DFT results

| formula | space group | system | method | remark | result | experiment |
|---|---|---|---|---|---|---|
| eitelite Na2Mg(CO3)2 | - | - | r2SCAN+D3 | - | isotropic modulus of rigidity 43.2 GPa; Young's modulus (isotropic average) 110 GPa; Poisson's ratio of a randomly oriented polycrystal 0.273; C11 193 GPa; C12 51.3 GPa; C13 38.0 GPa | - |
| Eu2O2(SO4) (europium oxysulfate) | C2/c, #15 | - | HSEsol | - | ΔH_f -2.57 eV atom⁻¹ | - |
| alpha-manganese(II) molybdate | - | - | PBE0 | - | local spin moment on Mn 4.20 μ_B | - |
| Li3NiCoMnO6 | C2 | - | PBE0 | - | atomic volume 8.3 Å^3/atom | - |
| chalcopyrite cadmium silicon diphosphide | - | - | DFT-PBE | the highest of several in any direction | LO(Γ) frequency 482 1/cm | - |
| Nb3Br8 | R-3m | - | DFT (LDA) | - | unit-cell parameter a 6.953 angstrom; c 37.892 angstrom | a = 7.08, c = 38.975 Å (β) |
| half-Heusler ZrNiSn | F-43m | - | DFT-PBEsol | - | atomic volume 18.6 Å^3/atom | volume 19.04 Å³/atom (diffraction) |
| tetragonal cerium dicarbide | I4/mmm, #139 | - | vdW-DF3-opt2 | - | net spin moment 0.00 μB/atom | - |
| chalcopyrite silver indium ditelluride | - | after r2SCAN+rVV10 structural relaxation | PBE0 | - | computed electronic band gap 1.57 eV | band gap 1.04 eV |
| FeSb2O4 | P42/mbc | - | rev-vdW-DF2 | - | local spin moment on Fe 3.31 μ_B | ordered moment 3.8 μB (for Fe, 4.2 K, neutron powder diffraction) |
| Y2Mo4O15 | P2_1/c, #14 | - | rev-vdW-DF2 | - | computed electronic band gap 3.30 eV | optical gap 3.5 eV (roughly, from a Tauc plot for an indirect gap, at an unstated temperature, by diffuse reflectance, on a powder) |
| spinel CuRh2S4 | - | - | PBE+D3 | - | ΔH_f -0.49 eV atom⁻¹ | - |
| cubic boron nitride | - | - | DFT-PBEsol | without LO-TO splitting | highest Γ-point phonon frequency 1047 1/cm | highest zone-centre phonon 1056 cm⁻¹ (zinc blende (cubic), Raman scattering) |
| CsLu7Se11 | Cmce, #64 | after r2SCAN+rVV10 structural relaxation | mBJ | - | computed direct band gap 2.34 eV | - |
| orthorhombic barium dibromide | Pnma, #62 | - | PBE0 | - | unit-cell parameter a 8.322 angstrom; b-axis length 5.027 angstrom; c 9.998 angstrom | a = 8.276, b = 4.956, c = 9.919 Å (diffraction, on the paper's own axes) |
| FeO | Fm-3m | on the r2SCAN+U structure | PBEsol with its own U and V | - | local spin moment on Fe 3.36 μ_B | ordered moment 4.03 μB (for Fe, for the composition Fe₀.₉₉O, at 8 K, by neutron diffraction, on a powder) |
| tetragonal KO2 | I4/mmm | - | r2SCAN+rVV10 | - | ΔH_f -1.00 eV atom⁻¹ | formation enthalpy -67.6 kcal/mol (298 K) |
| PbVO2(SeO3)F | Pbca, #61 | - | revPBE | - | ΔH_f -1.59 eV atom⁻¹ | - |
| β-dipotassium sulfate | - | - | optB86b-vdW | - | incompressibility 35 GPa | - |
| Be (beryllium) | P6_3/mmc, #194 | - | r2SCAN+D4 | without LO-TO splitting | highest Γ-point phonon frequency 716 1/cm | - |
| cubic Y2O3 | Ia-3 | on the r2SCAN structure | HSE06 with spin-orbit coupling | - | computed electronic band gap 5.65 eV | band gap 5.7 eV |
| Cu2MnAl Heusler alloy | Fm-3m | - | HSEsol | - | atomic volume 13.1 Å^3/atom | volume 13.17 Å³/atom (diffraction) |
| CaSnSiO5 | C2/c, #15 | - | r2SCAN, Reuss's bound at 300 K | - | incompressibility 116 GPa | - |
| C (carbon) | Fd-3m, #227 | - | MS2 | without LO-TO splitting | highest Γ-point phonon frequency 1366 1/cm | highest zone-centre phonon 1331 cm⁻¹ (diamond, Raman) |
| BaMnO3 (barium manganese trioxide) | P6_3mc, #186 | - | PBE+D3 | in its own antiferromagnetic order | net spin moment 0.00 μB/atom | - |
| Cr3Si | Pm-3n | - | B3LYP | - | computed electronic band gap 0.39 eV | band gap 0 eV (A15, metallic, no gap) |
| DyAs (dysprosium monoarsenide) | Fm-3m, #225 | - | AM05 | - | atomic volume 23.5 Å^3/atom | volume 24.14 Å³/atom (diffraction) |
| rock-salt vanadium(II) oxide | - | - | DFT (LDA) | - | unit-cell parameter a 4.120 angstrom | a = 4.09 Å (NaCl type, at 1:1 composition, vacancies on both sublattices) |
| TlCuSe2 | I-42d, #122 | - | PBE0 | - | atomic volume 25.7 Å^3/atom | volume 24.81 Å³/atom (diffraction) |
| beryllonite (sodium beryllium phosphate) | P2_1/c, #14 | - | HSEsol | - | ΔH_f -2.65 eV atom⁻¹ | - |
| L12 trinickel aluminide | - | - | r2SCAN, at 300 K with vibrations | - | atomic volume 11.1 Å^3/atom | - |
| geversite (platinum diantimonide) | - | - | B3LYP | - | Θ_D 282 K | Debye temperature 325 K (single crystal, 300 K, calorimetric, approximate, heat capacity) |